AgAlO2 in Pna21, -2.4% biaxial strain in the (001) plane
functional: PET-OMat-S (machine-learned potential)
cell volume per atom: 12.8 Å3/atom
measured: unstrained AgAlO2 (Pna21): volume 12.73 Å³/atom (diffraction)

ordered Sn$_{0.5}$Si$_{0.5}$O$_{2}$ in No. 1
functional: vdW-DF-C09
remark: doubtful: it includes the strain energy of another functional's geometry
ΔE$_{mix}$ vs. I-4 SnO$_{2}$ and I-4 SiO$_{2}$: 2.022 meV atom⁻¹

B$_{4}$P$_{2}$AsSb in No. 160
functional: DFT (r2SCAN)
remark: doubtful
c-axis phonon thermal conductivity κ$_{ph}$ at room temperature: 70.61 W/(m·K)

SeAt in No. 2
functional: r2SCAN+D3(BJ)
cell volume per atom: 41.9 Å3/atom

Ag$_{2}$MnSnSe$_{4}$ in No. 121
functional: hybrid DFT (HSE06)
E$_{f}$: -0.51 eV per atom

RuCoGaGe in No. 216
functional: DFT-PBEsol
lowest zone-centre optic mode frequency (negative when imaginary): 186.3 cm-1
e-ph coupling constant: 0.182
electronic MFP λ$_{e}$ (T = 300 K): 12.09 nm

delafossite YCuO$_{2}$ in No. 166
functional: DFT-PBEsol
cell volume per atom: 15.1 Å3/atom

B$_{2}$AsSb in No. 115
functional: DFT-PBEsol
calculated lowest direct band-gap energy E$_{dir}$: 0.826 eV

ScAl$_{3}$C$_{3}$ in No. 194
functional: TASK
calculated lowest direct band-gap energy E$_{dir}$: 2.005 eV

Zn2Pb2BiAsSb2 in P1
functional: vdW-DF-C09
cell volume per atom: 31.8 Å3/atom

PdPtGeSi in No. 26
functional: DFT-PBEsol
E$_{f}$: -0.58 eV per atom

HgCu in No. 166
functional: DFT-PBEsol
electronic density of states near the Fermi level (within about 0.4 eV): 0.258 states/eV per atom
largest normal-mode wavenumber at the simulation cell's Brillouin-zone center: 147.0 cm-1

YAuSSe in No. 35
functional: r2SCAN+SOC
E$_{f}$: -1.37 eV per atom

IrNiCu$_{4}$ in No. 123
functional: r2SCAN+rVV10
electronic density of states near the Fermi level (within about 0.2 eV): 0.746 states/eV per atom

Ba2LaRuO6 in P-1, at 16 GPa
functional: MS-B86bl
remark: not the ground state
largest atomic spin magnetic moment: 2.003 μB
measured: Ba2LaRuO6 (P-1) at ambient pressure: ordered moment 1.96 μB (powder, for Ru, neutron diffraction)

HfRu$_{3}$N$_{4}$ in No. 221
functional: r2SCAN+D3(BJ)
cell volume per atom: 10.3 Å3/atom